Relaxed structures from a DFT study of Cr on Ge's site in GeSe (Pnma)

They can include metastable forms and reference structures, such as a clean host or a free molecule. Learned potentials proposed many of the starting structures, and made any amorphous part.

A periodic cell (CrGe23Se24, charge -1, net moment 5 μB), relaxed in DD-RSH-CAM:
48
Lattice="0 -3.7969 -9.0978 0 -11.3908 0 -10.9665 0 -4.5489" pbc="T T T"
Ge -9.679 -10.404 -13.006
Ge -9.692 -6.624 -13.005
Cr -10.31 -14.25 -12.667
Se -9.26 -8.504 -11.371
Se -9.356 -12.175 -11.264
Se -9.339 -4.839 -11.267
Ge -6.884 -12.256 -10.874
Ge -6.852 -4.681 -10.902
Ge -6.747 -8.479 -10.809
Se -7.107 -2.79 -9.204
Se -3.546 -12.408 -9.102
Se -7.065 -10.372 -9.126
Se -3.686 -8.583 -9.056
Se -7.036 -6.591 -9.125
Se -3.593 -4.794 -9.05
Ge -9.57 -10.396 -8.698
Ge -9.536 -6.603 -8.718
Ge -9.579 -2.839 -8.704
Ge -4.05 -10.534 -7.426
Ge -4.044 -6.682 -7.371
Ge -3.996 -2.876 -7.441
Se -9.355 -12.333 -7.029
Se -9.347 -8.483 -6.961
Se -9.302 -4.714 -6.991
Se -1.61 -10.445 -6.731
Se -1.61 -6.684 -6.665
Se -1.543 -2.903 -6.668
Ge -6.865 -4.692 -6.286
Ge -6.988 -12.153 -6.156
Ge -6.987 -8.619 -6.135
Ge -1.282 -12.321 -5.034
Ge -1.379 -8.578 -4.988
Ge -1.345 -4.868 -4.843
Se -3.803 -12.375 -4.559
Se -7.238 -6.586 -4.593
Se -3.872 -4.766 -4.582
Se -7.257 -2.788 -4.619
Se -7.833 -10.424 -4.523
Se -3.887 -8.603 -4.522
Ge -4.181 -6.672 -2.862
Ge -4.139 -2.886 -2.869
Ge -4.128 -10.503 -2.825
Se -1.68 -6.656 -2.365
Se -1.618 -10.468 -2.329
Se -1.639 -2.869 -2.322
Ge -1.243 -4.789 -0.684
Ge -1.121 -0.905 -0.653
Ge -1.043 -8.672 -0.618

A periodic cell (CrGe23Se24, charge +4), relaxed in DD-RSH-CAM:
48
Lattice="0 -3.7969 -9.0978 0 -11.3908 0 -10.9665 0 -4.5489" pbc="T T T"
Se -9.568 -12.406 -11.996
Se -9.538 -4.643 -11.802
Se -9.413 -8.51 -11.647
Ge -7.282 -12.369 -11.012
Ge -7.154 -4.707 -10.967
Ge -7.001 -8.521 -10.934
Ge -1.481 -12.439 -9.306
Se -7.364 -10.479 -9.348
Ge -1.44 -8.575 -9.316
Se -7.298 -6.604 -9.283
Ge -1.516 -4.823 -9.33
Se -7.45 -2.792 -9.302
Se -3.981 -12.4 -9.108
Se -3.971 -8.595 -9.119
Se -4.025 -4.802 -9.108
Ge -9.72 -10.425 -8.419
Ge -9.69 -6.619 -8.427
Ge -9.799 -2.818 -8.268
Ge -4.387 -10.482 -7.466
Ge -4.398 -6.713 -7.448
Ge -4.424 -2.89 -7.443
Se -1.887 -10.451 -6.831
Se -9.119 -8.588 -6.753
Se -1.871 -6.623 -6.812
Se -9.061 -4.745 -6.797
Se -1.922 -2.848 -6.844
Se -9.049 -12.19 -6.661
Ge -6.58 -8.476 -6.174
Ge -6.517 -12.242 -6.105
Ge -6.546 -4.646 -6.115
Ge -1.191 -12.342 -5.28
Ge -1.146 -8.54 -5.276
Ge -1.168 -4.707 -5.268
Cr -9.314 -10.469 -4.607
Se -6.797 -10.314 -4.491
Se -6.978 -6.58 -4.496
Se -6.996 -2.759 -4.462
Se -3.583 -12.39 -4.361
Se -3.57 -4.812 -4.36
Se -3.539 -8.575 -4.347
Ge -9.502 -6.516 -4.341
Ge -9.564 -2.818 -4.254
Ge -3.965 -10.469 -2.726
Ge -3.885 -6.688 -2.704
Ge -3.977 -2.895 -2.74
Se -1.543 -10.522 -1.925
Se -1.486 -6.716 -1.88
Se -1.567 -2.9 -1.936

A periodic cell (CrGe23Se24, charge +4, net moment 4 μB), relaxed in DD-RSH-CAM:
48
Lattice="0 -3.7969 -9.0978 0 -11.3908 0 -10.9665 0 -4.5489" pbc="T T T"
Se -9.603 -12.352 -11.907
Se -9.551 -4.677 -11.783
Se -9.412 -8.504 -11.677
Ge -7.282 -12.352 -11.009
Ge -7.143 -4.707 -10.965
Ge -7.013 -8.53 -10.948
Ge -1.5 -12.421 -9.304
Se -7.365 -10.464 -9.344
Ge -1.443 -8.568 -9.311
Se -7.293 -6.615 -9.291
Ge -1.522 -4.806 -9.321
Se -7.472 -2.797 -9.306
Se -3.997 -12.395 -9.126
Se -3.974 -8.593 -9.125
Se -4.028 -4.796 -9.118
Ge -9.724 -10.433 -8.403
Ge -9.679 -6.63 -8.424
Ge -9.808 -2.821 -8.285
Ge -4.388 -10.48 -7.472
Ge -4.395 -6.707 -7.447
Ge -4.426 -2.883 -7.449
Se -1.887 -10.45 -6.828
Se -9.099 -8.6 -6.756
Se -1.861 -6.623 -6.819
Se -9.053 -4.75 -6.815
Se -1.924 -2.838 -6.84
Se -9.047 -12.211 -6.686
Ge -6.544 -8.495 -6.159
Ge -6.511 -12.25 -6.12
Ge -6.549 -4.665 -6.123
Ge -1.195 -12.336 -5.261
Ge -1.143 -8.541 -5.272
Ge -1.16 -4.704 -5.272
Cr -9.382 -10.444 -4.584
Se -6.708 -10.336 -4.489
Se -6.976 -6.6 -4.49
Se -6.988 -2.772 -4.486
Se -3.584 -12.393 -4.364
Se -3.531 -8.574 -4.351
Se -3.561 -4.805 -4.362
Ge -9.511 -6.536 -4.331
Ge -9.565 -2.821 -4.278
Ge -3.965 -10.472 -2.732
Ge -3.896 -6.681 -2.707
Ge -3.972 -2.896 -2.734
Se -1.536 -10.512 -1.92
Se -1.494 -6.707 -1.882
Se -1.562 -2.892 -1.923

A periodic cell (CrGe23Se24, charge -4), relaxed in DD-RSH-CAM:
48
Lattice="0 -3.7969 -9.0978 0 -11.3908 0 -10.9665 0 -4.5489" pbc="T T T"
Ge -10.389 -10.375 -12.92
Ge -9.758 -6.602 -12.899
Cr -10.388 -14.376 -12.497
Se -9.519 -12.254 -11.343
Se -9.188 -8.397 -11.184
Se -9.265 -4.778 -11.208
Ge -6.999 -12.214 -11.089
Ge -6.763 -4.649 -10.889
Ge -6.721 -8.394 -10.737
Se -7.043 -2.714 -9.278
Se -7.053 -10.408 -9.188
Se -3.658 -8.63 -9.073
Se -3.249 -4.714 -9.089
Ge -0.645 -12.641 -9.015
Se -3.147 -12.466 -9.014
Se -6.953 -6.491 -9.023
Ge -9.507 -6.56 -8.921
Ge -9.566 -10.351 -8.835
Ge -9.529 -2.755 -8.808
Ge -3.859 -6.617 -7.452
Ge -3.902 -10.63 -7.443
Ge -3.832 -2.937 -7.369
Se -9.356 -12.271 -7.114
Se -9.45 -8.487 -7.116
Se -9.395 -4.619 -7.067
Se -1.547 -10.501 -6.562
Se -1.535 -6.716 -6.625
Se -1.472 -3.018 -6.47
Ge -7.044 -4.743 -6.246
Ge -7.062 -12.071 -6.111
Ge -7.193 -8.576 -6.129
Ge -1.399 -8.556 -4.87
Se -3.908 -12.444 -4.68
Ge -1.329 -12.432 -4.731
Se -4.018 -4.855 -4.683
Se -3.926 -8.678 -4.611
Se -7.728 -6.589 -4.639
Ge -1.47 -4.891 -4.633
Se -7.342 -2.75 -4.596
Se -7.978 -10.409 -4.47
Ge -4.225 -2.957 -2.97
Ge -4.27 -6.763 -2.938
Ge -4.062 -10.605 -2.843
Se -1.597 -10.465 -2.574
Se -1.75 -2.917 -2.504
Se -1.848 -6.758 -2.391
Ge -1.307 -4.83 -0.899
Ge -0.789 -0.345 -0.586

A periodic cell (CrGe23Se24, charge -4, net moment 4 μB), relaxed in DD-RSH-CAM:
48
Lattice="0 -3.7969 -9.0978 0 -11.3908 0 -10.9665 0 -4.5489" pbc="T T T"
Ge -10.542 -10.631 -12.878
Ge -9.656 -6.687 -12.92
Cr -10.34 -14.308 -12.557
Se -9.436 -12.239 -11.278
Se -9.17 -8.506 -11.258
Se -9.249 -4.84 -11.259
Ge -6.912 -12.217 -11.024
Ge -6.772 -4.687 -10.909
Ge -6.715 -8.435 -10.771
Ge -0.921 -12.738 -9.417
Se -7.027 -2.756 -9.274
Se -6.994 -10.411 -9.151
Se -6.934 -6.535 -9.062
Se -3.372 -12.44 -8.976
Se -3.641 -8.605 -9.031
Se -3.453 -4.663 -9.031
Ge -9.477 -6.625 -8.867
Ge -9.505 -10.383 -8.771
Ge -9.513 -2.794 -8.758
Ge -3.943 -10.558 -7.373
Ge -3.908 -6.625 -7.398
Ge -4.029 -2.869 -7.293
Se -9.296 -12.305 -7.066
Se -9.311 -8.501 -7.071
Se -9.326 -4.68 -7.053
Se -1.547 -10.492 -6.574
Se -1.547 -6.632 -6.62
Se -1.657 -2.933 -6.456
Ge -6.923 -12.159 -6.187
Ge -6.944 -8.49 -6.192
Ge -6.927 -4.777 -6.24
Ge -1.344 -8.486 -4.895
Se -3.95 -12.366 -4.662
Ge -1.393 -12.421 -4.727
Se -4.042 -4.839 -4.67
Se -7.654 -10.374 -4.601
Se -3.891 -8.589 -4.618
Se -7.548 -6.609 -4.639
Ge -1.503 -4.81 -4.59
Se -7.239 -2.797 -4.592
Ge -4.294 -2.927 -2.98
Ge -4.173 -10.487 -2.882
Ge -4.282 -6.701 -2.907
Se -1.692 -10.436 -2.565
Se -1.821 -2.889 -2.455
Se -1.817 -6.696 -2.418
Ge -1.279 -4.796 -0.853
Ge -1.026 -0.454 -0.562
